Calculated properties

Task: estimate the PET-OMAD-S (machine-learned potential) result for Mg₂GeSiN₄ (space group Pc, monoclinic) (remark: without LO-TO splitting).
Answer: top zone-centre optical mode 864 1/cm

Task: estimate the DFT-PBE result for MnNbP₂ (manganese niobium phosphide) (space group P3̄m1, trigonal) (at 1.5 GPa).
Answer: volume change -1.011 %

Task: estimate the DFT-PBEsol result for ZnCdSi₂O₆ (space group R3, rhombohedral).
Answer: mean atomic volume 9.8 Å^3/atom

Task: estimate the r2SCAN+D3(BJ) result for Zr₄S₃Se₄Te (space group Cm, monoclinic) (on the lattice of Mo4S3Se4Te).
Answer: DOS within ~0.4 eV of EF 0.484 states/eV per atom

Q: What does DFT (LDA) give for Sr₂ZrTiO₆ (strontium zirconium titanium oxide) (space group Pmm2, orthorhombic)?
A: The mean atomic volume is 12.7 Å^3/atom.

Q: What does PET-OMAD-S (machine-learned potential) give for γ-Si3N4 (space group Fd-3m) (-1.6% biaxial strain in the (110) plane)?
A: The mean atomic volume is 8.1 Å^3/atom.
In the lab, unstrained Si3N4 (P63/m) shows a volume of 10.40 Å³/atom (295 K, diffraction).

Q: What does HSE06@PBE give for hexagonal BN (+1% uniaxial strain along [11-20])?
A: The calculated bandgap energy is 4.74 eV.
In experiments on unstrained BN (hexagonal, P63/mmc), the band gap is 5.9 eV.

Q: What does DFT-PBEsol give for Li₅Cl₄Br (space group I4/mmm, tetragonal) (at 16 GPa)?
A: The hole effective mass (harmonic mean over directions) is 0.711 m_e.

Q: What does HSE06@PBE give for NaAgCl₂ (sodium silver chloride) (space group Amm2, orthorhombic)?
A: The calculated minimum direct band gap is 3.648 eV.

Task: estimate the PBE0@PBE result for monoclinic AlGaO₃ (+1.5% biaxial strain in the (001) plane, other dimensions held).
Answer: calculated minimum direct band gap 5.723 eV
Measurements on AlGaO3 (alloy, R-3c) find a band gap of 6.45 eV (film, XPS energy-loss onset).

Q: What does LAK give for a freestanding sheet of Mo₃WSSe₇ (+2% biaxial strain in its plane)?
A: The average electron effective mass is 0.43 m_e.

Q: What does DFT-PBE give for Pb₂ZrSnSe₆ (lead zirconium tin selenide) (space group Cm, monoclinic) (remark: doubtful: it relaxed to a cell whose proportions differ from the given one's by over 8%)?
A: The calculated minimum direct band gap is 0.832 eV.

Task: estimate the PBE+D3(BJ) result for Al₂PBr (space group Cm, monoclinic).
Answer: P-site bond distance averaged over the first neighbor shell 2.333 Å

Q: What does DFT (LDA) give for PbBiSbSe4 (space group R3m)?
A: The mean atomic volume is 27.4 Å^3/atom.

Task: estimate the DFT-PBEsol result for a freestanding sheet of C (remark: without LO-TO splitting).
Answer: top zone-centre optical mode 1585 1/cm

Q: What does SevenNet-l3i5 (machine-learned potential) give for CoPdGe (cobalt palladium germanide) (space group P6̄2m, hexagonal)?
A: The lowest ω_opt(Γ) (< 0 if imaginary) is 69.95 1/cm.

Task: estimate the DFT-HSE06 result for Ba₂TiSnO₆ (barium titanium tin oxide) (space group Pmm2, orthorhombic) (at 12 GPa).
Answer: calculated bandgap energy 3.73 eV

Task: estimate the DFT-PBEsol result for Hf₂Ta₃Nb₂C₇ (hafnium tantalum niobium carbide) (space group I4mm, tetragonal) (-1% biaxial strain in the (001) plane).
Answer: strain perpendicular to the (001) plane 0.326 %

Q: What does LAK give for a freestanding sheet of GaSe (gallium selenide)?
A: The lowest ω_opt(Γ) (< 0 if imaginary) is 100.5 1/cm.

Task: estimate the r2SCAN+rVV10 result for AgFeO₂ (silver iron oxide) (space group Cmcm, orthorhombic) (+3% uniaxial strain along [100], other dimensions held).
Answer: magnetization M 0.00 μ_B/atom

Q: What does rVV10 give for GeNb₃C₃Sn (space group P3m1, trigonal)?
A: The mean atomic volume is 17.8 Å^3/atom.

Q: What does DFT-PBEsol give for NbTaGe₂ (niobium tantalum germanide) (space group Pmm2, orthorhombic)?
A: The formation energy from the elements is -0.26 eV/atom.

Task: estimate the DFT-r2SCAN result for spinel MnFe2O4 (space group Fd-3m).
Answer: magnetization M 0.71 μ_B/atom
As measured, it has a saturation moment per atom of 0.659 μB (spinel, polycrystal, 4.1 K, slowly cooled and annealed).

Task: estimate the PBE+D3(BJ) result for NbSSe (space group P3̄m1, trigonal).
Answer: theoretical density 5.665 g/cm3, average nearest-neighbor distance 2.504 Å, length of lattice vector a 3.366 Å, c lattice constant 12.19 Å and Nb-site bond length averaged over the 6 nearest neighbours 2.529 Å